Computed values

Rb6IBr5 (C2/m) was studied in r2SCAN+rVV10, where its volume equals 41.5 Å³/atom.
Within r2SCAN meta-GGA, YMnRu (Imma) is found to have a volume of 18.1 Å³/atom.
Within r2SCAN+U, CuCoV₂O₇ (P1) is found to have a volume of 11.9 Å³/atom.
Sr₂Rh₂Zn (Immm) was studied in r2SCAN meta-GGA, where its volume equals 22.4 Å³/atom.
Measurements on K2Bi(IO3)5 (Aem2) find a volume of 16.98 Å³/atom (298 K, diffraction). Within r2SCAN meta-GGA, K₂Bi(IO₃)₅ (Aem2) is found to have a volume of 17.1 Å³/atom.
Within r2SCAN+rVV10, K₂CeSb₂S₆ (C2/m) is found to have a volume of 28.1 Å³/atom.
CaGe2 (P63mc) was studied in r2SCAN meta-GGA, where its volume equals 23.4 Å³/atom.
K₂CoBr₂Cl₄ (C2/m) was studied in r2SCAN+U+rVV10, where its volume equals 25.3 Å³/atom.
Within r2SCAN meta-GGA, Ta₄VW₃ (Pmmm) is found to have a volume of 16.7 Å³/atom.
Pr₂Y₂BBr₅ (C2/m) was studied in r2SCAN+rVV10, where its volume equals 29.2 Å³/atom.
HoAu2Si2 (I4/mmm) was studied in r2SCAN meta-GGA, where its volume equals 18.2 Å³/atom.
Within r2SCAN meta-GGA, MnPd₁₄Pt (Amm2) is found to have a volume of 15.0 Å³/atom.
As measured, Cs2CuBr4 (Pnma) has a volume of 37.52 Å³/atom (diffraction). Cs2CuBr4 (P4/mmm) was studied in r2SCAN+rVV10, where its volume equals 41.1 Å³/atom.
Within r2SCAN meta-GGA, BaZn9Al2 (I41/amd) is found to have a volume of 17.0 Å³/atom.
RbTmSeS (R3m) was studied in r2SCAN+rVV10, where its volume equals 27.6 Å³/atom.
Cu₅ZnAl (Cmcm) was studied in r2SCAN meta-GGA, where its volume equals 12.8 Å³/atom.